DFT results

## orthorhombic InHg₂CsSe₄ (I222, no. 23), point defect Al_Hg, 1 in 8
DFT-LDA results
calculated maximum gap around the Fermi energy: 0.992 eV
calculated occupied-unoccupied gap: 0.000 eV

## monoclinic NbCu₂KSe₄ (Pm, no. 6), point defect Sb_Se (next to 1 Cu and 1 Nb), 1 in 16
GGA-PBEsol results
remark: doubtful
total magnetization of the cell: 0.250 Bohr magnetons
maximum atom-resolved spin moment: 0.048 Bohr magnetons

## TlCdInBr6 (P312), (11-20) surface, 10.5 Å film
PET-OMAD-S (machine-learned potential) results
surface energy per unit area: 0.1 J/m²

## rhombohedral LaRbSe₂ (R3̄m, no. 166)
WC results
calculated maximum gap around the Fermi energy: 2.214 eV
calculated occupied-unoccupied gap: 2.214 eV

## rutile titanium dioxide
r2SCAN meta-GGA results
average volume per atom: 10 Å³ per atom
experiment: volume 10.39 Å³/atom (300 K, diffraction)

## orthorhombic Ir₂LaGeP (Cmme, no. 67), point defect Si_Ge, 1 in 6
HSE06 hybrid DFT results
substitution energy E_sub: -0.5 eV

## tetragonal CoUP₂ (P4/nmm, no. 129), (100) facet, 5.5 Å film
PBEsol+SOC results
density of states within about 0.2 eV of the Fermi energy: 1.773 states/eV per atom
maximum atom-resolved spin moment: 1.594 Bohr magnetons
maximum absolute m_orb over all atomic sites: 1.705 Bohr magnetons

## rhombohedral Al₃InAs₂Sb₂ (R3m, no. 160), (112̄0) facet, 10.6 Å film
r2SCAN+D3(BJ)-ATM results
E_vac − E_VBM: 5.2 eV

## tetragonal AlNiTi₂ (I4/mmm, no. 139), (100) facet, 6.2 Å film
GGA-PBEsol results
WF: 4.2 eV

## rhombohedral Zn₂Ca₂SrSi₂ (R3̄m, no. 166), point defect V_Zn (q = 0), 28-atom cell, from the pure elements
PET-OMat-S (machine-learned potential) results
defect formation energy: 1.2 eV

## hexagonal Co₅W (P6̄2m, no. 189), (101̄0) facet, 15.1 Å film
HSE06 hybrid DFT results
remark: doubtful: it includes the strain energy of another functional's geometry
surface energy per unit area: 1.5 J/m²

## monoclinic In₂PdLa₂ (C2/m, no. 12), (010) facet, 4.0 Å film
r2SCAN+SOC results
density of states within about 0.2 eV of the Fermi energy: 0.977 states/eV per atom

## trigonal Al₂InPSb₂ (P3m1, no. 156), (112̄0) facet, 8.5 Å film
HISS results
remark: doubtful: this k-mesh is coarse for a metal
conduction band minimum below the vacuum level: 3.9 eV

## tetragonal Ni₂Pd₂GeSi (P4mm, no. 99), point defect Fe_Ni, 1 in 8
r2SCAN meta-GGA results
cell length a: 3.564 angstrom
c lattice constant: 6.162 angstrom
average of the 12 shortest interatomic distances from the doping site: 2.575 angstrom
ΔV_atom/V_atom: 0.086 %

## tetragonal InRh₂Hf₂ (P4/mbm, no. 127), (100) facet, 7.5 Å film
GGA-PBEsol results
WF: 3.9 eV

## orthorhombic SrHOI (Pnma, no. 62), (010) facet, 10.5 Å film
GGA-PBEsol results
E_vac − E_VBM: 5.2 eV

## tetragonal AgRh₂Zr₂ (P4/mbm, no. 127), (100) facet, 11.2 Å film
r2SCAN+SOC results
surface energy per unit area: 1.9 J/m²

## orthorhombic Pt₅Ti₅Ge₂Si₃ (Imm2, no. 44), vanadium dopant on a Ti site (site 1 of 3), 1 in 10
r2SCAN meta-GGA results
total magnetization of the cell: 1 Bohr magnetons
maximum atom-resolved spin moment: 1.234 Bohr magnetons

## orthorhombic Ni₅Mn₂Si (Pbam, no. 55)
r2SCAN meta-GGA results
density of states within about 0.4 eV of the Fermi energy: 0.418 states/eV per atom
near-EF spin polarization: -4.18 %
maximum atom-resolved spin moment: 3.692 Bohr magnetons

## triclinic PdSiGe₂P₂ (P1, no. 1)
r2SCAN meta-GGA results
mass density: 5.203 g cm⁻³
mean NN distance: 2.337 angstrom
cell length a: 4.963 angstrom
lattice parameter b: 5.652 angstrom
c lattice constant: 8.225 angstrom
average distance from Si to its 4 nearest neighbors: 2.379 angstrom

## monoclinic ferrous pyrophosphate (C2/m, no. 12), (010) facet, 8.0 Å film
optB88-vdW results
net magnetization: 0.7 Bohr magnetons per atom

## Zr4N3 (P-1), C substituting for N (site 1 of 2), 1 in 12
r2SCAN meta-GGA results
substitution energy E_sub: 1.6 eV

## rhombohedral Cd₇STe₆ (R3m, no. 160), point defect Al_Cd (site 5 of 7), 1 in 21
GGA-PBEsol results
remark: doubtful
total magnetization of the cell: 0.336 Bohr magnetons
maximum atom-resolved spin moment: 0.024 Bohr magnetons

## Ag7Cu (Cmmm), (100) surface, 7.8 Å film
r2SCAN meta-GGA results
WF: 4.2 eV

## orthorhombic Au₅Pt₅Ba₂ (Pmmm, no. 47), point defect Ag_Au (6-fold site), 1 in 10
MS-B86bl results
density of states within about 0.4 eV of the Fermi energy: 0.464 states/eV per atom

## cubic AgS₂ (Pa3̄, no. 205)
r2SCAN meta-GGA results
density of states within about 0.4 eV of the Fermi energy: 0.437 states/eV per atom

## LuScS2Br2, Te substituting for Br (next to 2 Lu) in a sheet, 1 in 12
HSE06 hybrid DFT results
substitution energy E_sub: 2.7 eV

## monoclinic AlCs₆Sb₃ (P2₁/m, no. 11), point defect Ge_Sb (8-fold site), 1 in 12
SCAN0 results
remark: doubtful: the step to a band edge, which was taken from another method's bands, may not hold here
calculated maximum gap around the Fermi energy: 1.800 eV
calculated occupied-unoccupied gap: 1.800 eV

## Au2SnSb (R-3m), (11-20) surface, 14.2 Å film
SOGGA results
WF: 4.5 eV

## trigonal Ga₂In₂SSe₃ (P3m1, no. 156), point defect V_Ga (q = 0) (site 2 of 4), 48-atom cell
HSE06+D3(BJ) results
calculated maximum gap around the Fermi energy: 0.490 eV
calculated occupied-unoccupied gap: 0.000 eV

## TaN (P-62m), Bi substituting for Ta (6-fold site), 1 in 18
GGA-PBEsol results
remark: doubtful: two programs disagree under PBEsol
substitution energy E_sub: 7.4 eV

## CaPd4In2 (P42/mnm), (100) surface, 3.9 Å film
HSE06 hybrid DFT results
calculated bandgap energy: 0.0 eV